{"formula": "Ag-Al compound Ag3Al5", "sg": "P4/mmm, no. 123", "case": "+3% isotropic strain within the (001) plane", "xc": "PBEsol", "volume [Å³ per atom]": 17.0}
{"formula": "Mg5PbS3Se3", "sg": "Cm, no. 8", "xc": "MS2", "volume [Å³ per atom]": 25.9}
{"formula": "wurtzite GaN", "sg": "P63mc", "case": "+1.5% biaxial strain in the (0001) plane", "observed": "unstrained GaN (P63mc): volume 11.52 Å³/atom (diffraction)", "xc": "vdW-DF2", "volume [Å³ per atom]": 12.9}
{"formula": "ordered SnS1.25Se0.75", "sg": "Cm, no. 8", "case": "external pressure of 4 GPa", "xc": "PBE+D3(BJ)", "volume [Å³ per atom]": 21.7}
{"formula": "hcp Ta", "sg": "P6_3/mmc, no. 194", "observed": "Ta (P-421m): volume 18.41 Å³/atom (diffraction)", "xc": "LDA", "volume [Å³ per atom]": 17.5}
{"formula": "NbMoN2 (niobium molybdenum nitride)", "sg": "Cm, no. 8", "case": "+1% isotropic strain within the (001) plane", "xc": "PBEsol", "volume [Å³ per atom]": 10.3}
{"formula": "Ag-Co-Al compound Ag2CoAl", "sg": "P4/mmm, no. 123", "xc": "r²SCAN", "volume [Å³ per atom]": 14.5}
{"formula": "MoRu2IrO8 (molybdenum ruthenium iridium oxide)", "sg": "Cmm2, no. 35", "xc": "LDA", "volume [Å³ per atom]": 10.4}
{"formula": "AgAu3Cu2Sn2", "sg": "Pm", "case": "+1.5% biaxial strain in the (001) plane", "xc": "PET-MAD-S 1.6 (machine-learned potential)", "volume [Å³ per atom]": 18.2}
{"formula": "La-Ni-Zn compound LaNi2Zn", "sg": "P6_3/mmc, no. 194", "case": "+1.5% isotropic strain within the (10-10) plane", "xc": "MACE-MPA-0 (machine-learned potential)", "volume [Å³ per atom]": 16.8}
{"formula": "Li8GeO6", "sg": "P6_3cm, no. 185", "observed": "volume 9.37 Å³/atom (diffraction)", "xc": "PET-MAD-S 1.6 (machine-learned potential)", "volume [Å³ per atom]": 9.2}
{"formula": "Cs2SiCl2F4", "sg": "I4/mmm", "case": "-1% biaxial strain in the (110) plane", "xc": "PET-MAD-S 1.6 (machine-learned potential)", "volume [Å³ per atom]": 22.5}